## Li2RuH8 (I-42m)
r²SCAN+rVV10 results
density ρ: 2.35 g cm⁻³
cohesive energy E$_{c}$: 2.83 eV/atom

## Li$_{4}$Cr$_{2}$RuO$_{7}$ (P1, triclinic)
r²SCAN+rVV10 results
cell volume per atom: 8.5 Å³ per atom

## Lu$_{2}$SnS$_{4}$ (Fd-3m, cubic)
HSE06 results
theoretical smallest direct band-gap energy E$_{g}$,dir: 2.11 eV

## AcPO$_{4}$ (P6$_{2}$22, hexagonal)
r2SCAN results
ΔE$_{f}$: -3.29 eV/atom

## Ra$_{2}$FeO$_{4}$ (I4/mmm, tetragonal)
r2SCAN results
remark: the magnetic order is undecided
largest local moment: 3.14 μ_B
μ$_{0M}$: 0.41 T
magnitude of the spin polarization at the Fermi level: 34 %
E(lowest non-FM order) − E(FM): 1 meV per magnetic atom

## MnTe2 (P-3m1)
HSE06 results
cell volume per atom: 27.1 Å³ per atom
experiment: MnTe2 (Pa-3): volume = 27.89 Å³/atom (diffraction)

## Ti4Nb3Ga2 (I4/mmm)
r2SCAN results
cell volume per atom: 16.8 Å³ per atom

## Mn2Se2S (R-3m)
r2SCAN results
largest local moment: 3.91 μ_B
μ$_{0M}$: 0.91 T
magnitude of the spin polarization at the Fermi level: 100 %
E(lowest non-FM order) − E(FM): 10 meV per magnetic atom